DFT results

Formula  Symmetry  Case  Method  Remark  Result  measured
H on Si(111) at +2% strain  -  -  GGA-PBEsol  counted from the hydrogen-terminated face  surface stress increment 0.000 N/m  -
Sr2AuO2I  R-3m  -  r²SCAN  -  mean atomic volume 24.9 Å^3/atom  -
ZrPbSi2O8  I-4, No. 82  -  HSE  -  calculated min. direct gap 3.05 eV  -
ZnTe doped to 10^16.7 cm⁻³ with copper and grown at 925 °C with the anion chemical potential a fraction 0.79 of the way from the anion-poor to the anion-rich limit  -  -  Ours   (r²SCAN)  -  log₁₀ of the valence-band hole concentration in cm⁻³ 18.92; acceptor binding energy 0.0873 eV; base-10 logarithm of the compensating charge per cubic centimeter 12.03; log₁₀ solid solubility (cm⁻³) 20.52; supersaturation expressed as a chemical potential difference -1.33 eV  -
BaB4N4Te  P21/m, No. 11  (001) face  r²SCAN+rVV10  -  ionisation energy 3.46 eV  -
Al4Pa  I4/mmm, No. 139  -  r²SCAN  -  total magnetic moment per atom 0.00 μB/atom  -
CuAgI2  I-42d, No. 122  -  HSE  -  calculated band gap 2.43 eV  -
RhTeI  P-3m1  -  r²SCAN+rVV10  -  total magnetic moment per atom 0.00 μB/atom  -
La3BaTe4  Pm-3m, No. 221  -  r²SCAN+rVV10  -  formation energy -1.85 eV/atom  -
CaPtBe  P21/c  -  r²SCAN+rVV10  -  mean atomic volume 18.0 Å^3/atom  -
10 µm of 3C-BN, doped to 1e16 cm⁻³  -  -  VASP (mBJ)  -  reverse breakdown voltage V_BR 3770 V; E_max at breakdown 5.10 MV/cm; electron drift velocity v_n at electrical breakdown 1.44 10⁷ cm/s  -
three-coordinated O vacancy next to Ti and Mg dopants in the polar phase of HfO2 (Δμ(O) = −4.5 eV)  -  -  HSE  Fermi level 2 eV below the conduction edge  formation energy (E_form) 1.81 eV  -
Re2P  Pnma  -  r²SCAN  -  mean atomic volume 13.6 Å^3/atom  volume 13.62 Å³/atom (diffraction)
SnReMo3Nb  Cmcm, No. 63  -  r²SCAN  -  mean atomic volume 17.5 Å^3/atom  -
RhRaGe  Pnma, No. 62  (001) face  r²SCAN  -  E_surf 0.39 J m⁻²  -
titanium nitride fluoride (TiNF)  R-3m, No. 166  -  r²SCAN+D4  -  calculated density 3.36 g/cm³  -
wurtzite gallium(III) phosphide  -  (10-10) face, atoms: as cut  r²SCAN+rVV10  -  ionization potential (same functional as the slab calculation) 5.13 eV; χ (same functional as the slab calculation) 3.41 eV  GaP (F-43m): ionisation energy 5.86 eV; GaP (zincblende, F-43m): electron affinity 3.65 eV (300 K)
ErRuSi  P4/nmm  (001) surface  RPBE  -  ΔE_ads of undissociated N2 at the RPBE level -0.33 eV  -
bismuth orthosilicate (Bi4Si3O12)  I-43d, No. 220  point defect V_O^0, O-rich  r²SCAN  -  defect formation energy 4.96 eV  -
MoNi2P3  P-3m1  (0001) surface  RPBE  -  energy of carbon adsorption with the revised Perdew–Burke–Ernzerhof (RPBE) functional 2.75 eV; energy of oxygen adsorption with the revised Perdew–Burke–Ernzerhof (RPBE) functional 0.03 eV; difference in energy of adsorption (C minus O) at the GGA-RPBE level 2.72 eV  -
chalcopyrite CuGaS2  I-42d  -  HSE  -  calculated min. direct gap 2.15 eV  band gap 2.43 eV (chalcopyrite, direct)
Ir(111)-supported Pt3Sn with an interlayer of Re (150 °C)  -  -  RPBE harmonic vibrations  -  ν(M–CO) of atop CO 421 cm-1; C–O stretch frequency of on-top CO 2051 cm-1  -
Sn2Th3O8  I4/mmm, No. 139  point defect Y_Th  the study of a defect (r²SCAN+rVV10, against HSE06's band edges)  -  defect formation enthalpy at mid-gap E_F under the growth conditions most favourable to the defect 0.19 eV  -
thallium hexafluoroaluminate (Tl3AlF6)  C2/m, No. 12  -  HSE  -  calculated band gap 4.59 eV  -